First-principles data

With PBEsol, we obtain for Ba2 Cr1 Ni1 O6 in P4/mmm a crystallographic density D_x of 6.441 g/cm3, an average nearest-neighbor distance ⟨d_NN⟩ of 2.023 Å and an a-axis lattice constant of 3.786 Å. Calculations on ZrPtP2Br2 in Pm with PBE+D3(BJ) yield a crystallographic density D_x of 6.457 g/cm3, an average nearest-neighbor distance ⟨d_NN⟩ of 2.484 Å, an a-axis lattice constant of 4.404 Å, a cell length b of 3.990 Å, a unit-cell parameter c of 7.439 Å and a ∠(a, c) of the conventional cell of 91.55 degrees. Calculations on CoNi3Al4 in R3 with PBEsol yield a crystallographic density D_x of 5.963 g/cm3, an average nearest-neighbor distance ⟨d_NN⟩ of 2.384 Å, an a-axis lattice constant of 6.466 Å, a unit-cell parameter c of 7.911 Å and a mean distance d_avg of the 13 nearest atoms from the Al site of 2.624 Å. With PBEsol, we obtain for O4 Ta1 V1 in P-4m2 a crystallographic density D_x of 8.351 g/cm3, an average nearest-neighbor distance ⟨d_NN⟩ of 1.986 Å, an a-axis lattice constant of 3.429 Å, a unit-cell parameter c of 5.005 Å and a mean distance d_avg of the 4 nearest atoms from the V site of 2.001 Å. Calculations on Cs2 S3 in Cmc21 with r²SCAN yield a crystallographic density D_x of 3.421 g/cm3, an average nearest-neighbor distance ⟨d_NN⟩ of 2.630 Å, an a-axis lattice constant of 7.721 Å, a cell length b of 11.14 Å, a unit-cell parameter c of 8.167 Å and an average first-shell bond length around the S site of 2.081 Å. Experimentally, Cs2 S3 (Cmc21) has a density of 3.47 g/cm³ and a = 7.712, b = 10.939, c = 8.111 Å (diffraction, on the paper's own axes). With rVV10, we obtain for B1 In1 P2 in P-6m2 a crystallographic density D_x of 3.233 g/cm3, an average nearest-neighbor distance ⟨d_NN⟩ of 2.260 Å, an a-axis lattice constant of 3.915 Å, a unit-cell parameter c of 7.257 Å and a mean distance d_avg of the 3 nearest atoms from the In site of 2.260 Å. With PBE, we obtain for SrNbO3 in Imma (at 5 GPa) a crystallographic density D_x of 5.857 g/cm3, an average nearest-neighbor distance ⟨d_NN⟩ of 2.135 Å and a closest interatomic contact involving niobium of 2.021 Å. Calculations on ordered In0.5Ga0.25Al0.25Sb in R3m with r²SCAN yield a crystallographic density D_x of 5.249 g/cm3, an average nearest-neighbor distance ⟨d_NN⟩ of 2.710 Å, an a-axis lattice constant of 4.497 Å, a unit-cell parameter c of 44.08 Å and a mean distance d_avg of the 4 nearest atoms from the Sb site of 2.755 Å.